Calculated properties

crystal & space group & system & theory & remark & result & experiment \\
\hline
Sc2Ti2O7 & C2/m & - & HSE06 & - & net moment 0.0 μB/atom & - \\
Ag2 Ba3 O5 Te2 Y2 & Cmc21 & - & r²SCAN & without LO-TO splitting & top optical phonon 670 cm-1 & - \\
tungsten trisulphide (WS3) & Amm2 & - & r2SCAN+rVV10 & - & volume 29 Å³/atom & - \\
Cd1 F3 H2 N1 Zn1 & P21 & - & HSE06 & - & energy of formation -1.5 eV/atom & - \\
Al1 Rh3(112) surface & I4/mmm & - & r²SCAN & - & work function 4.9 eV & - \\
PrErO3 & Pnma & - & r²SCAN & - & volume 15 Å³/atom & - \\
As5 Bi1 Nb6 O30 & P-4 & - & HSE06 & - & calculated band gap 2.9 eV & - \\
Li1 N4 & I41/amd & - & r2SCAN+rVV10 & - & density 1.77 g/cm³; energy above competing phases 56 meV/atom; cohesive energy 4.32 eV/atom; states at Fermi level 0.31 per eV per atom & - \\
ordered K0.5Na0.5H2N3O9 & P1 & - & r2SCAN+rVV10 & - & energy of formation -0.7 eV/atom & - \\
Mg3 S1 Se2(010) surface & Cc & - & r²SCAN & - & surface energy 0.6 J/m2 & - \\
C1 Fe1 O6 Se1 Tl1(0001) surface & R-3 & - & r2SCAN+U+rVV10 & - & surface energy 0.3 J/m2 & - \\
In1 S3 Sb2 Se3 & Cm & - & r2SCAN+rVV10 & - & volume 25 Å³/atom & - \\
Cs2Cu2SnSe2S2 & C2/c & - & r2SCAN+rVV10 & - & mean surface energy of the equilibrium shape 0.28 J/m²; share of the equilibrium shape on its main form of face 43 %; flatness of the equilibrium shape 1.04; elongation of the equilibrium shape 2.39; sphericity of the equilibrium shape 0.84; formation energy of a 5 nm particle -0.736 eV per atom & - \\
B16 Bi8 Fe7 La1 O48 & R-3 & - & r2SCAN+U & - & net moment 0.1 μB/atom & - \\
Cu4 Li1 Th1 & Cmmm & - & RPBE & - & adsorption energy of C by RPBE 1.13 eV & - \\
Cr2 Si1(312) surface & I4/mcm & - & r²SCAN & - & surface energy 1.7 J/m2 & - \\
O2 Sn1 Sr1 & Pmmn & - & HSE06+D3 & - & calculated least direct gap 1.89 eV; calculated band gap with spin-orbit coupling 1.78 eV; density 4.97 g/cm³; energy above competing phases 215 meV/atom & - \\
Ca2 O7 Sb1 Ta1 & Imma & - & HSE06 & - & calculated least direct gap 3.02 eV & - \\
SiC & Cmc21 & - & HSE06 & - & volume 10 Å³/atom & SiC (24-layer polytype, R3m): volume = 10.37 Å³/atom (diffraction) \\
Cs1 O10 V4(001) surface & C2/m & - & r²SCAN & - & work function 5.4 eV & - \\
C16 Zr2Ni & - & - & r²SCAN & - & bulk modulus 123 GPa & bulk modulus = 119 GPa (CuAl2 (C16) type, extrapolated to 0 K) \\
magnesium heptaboride (MgB7) & Imma & - & r²SCAN & - & volume 8 Å³/atom & volume = 7.95 Å³/atom (293 K, diffraction) \\
Ru4 Sc3 Tc4 Ti4 W1(311) surface & Fm-3m & - & r²SCAN & - & surface energy 2.6 J/m2 & - \\
AcTaO4 & C2/c & (010) surface, against: InP & HSE06, as a correction to r2SCAN & - & ionisation energy by HSE06 7.51 eV; electron affinity by HSE06 1.69 eV & - \\
F2 O4 Pa1 Ta1 & Pnma & - & r2SCAN+rVV10 & - & volume 17 Å³/atom & - \\
aluminium vanadate (AlVO4) & P3121 & (01-12) surface plane, on: cation & r2SCAN+U & with the H2O split & adsorption energy of H2O on a metal or metalloid ion -2.61 eV; adsorption energy of H2O on a metal or metalloid ion less that of NH3 0.04 eV & - \\
Hf1 Na2 Nb1 O12 P1 Si2 & Cc & - & r²SCAN & - & calculated band gap 3.5 eV & - \\
Hf1 O4 Rb2 & C2/c & no spin & r²SCAN & - & volume 18 Å³/atom & - \\
Bi10 Pt26 Sc5 & I4 & - & r²SCAN & - & energy of formation -0.7 eV/atom & - \\
Au1 Pd1 Sc2 & Fm-3m & - & r²SCAN & - & bulk modulus 120 GPa & - \\
Rb2Sr3Cl8 & C2/m & - & HSE06 & - & calculated least direct gap 6.65 eV & - \\
Ho3As5O12 & R3 & - & HSE06 & 4f levels left out & calculated band gap 4.9 eV & - \\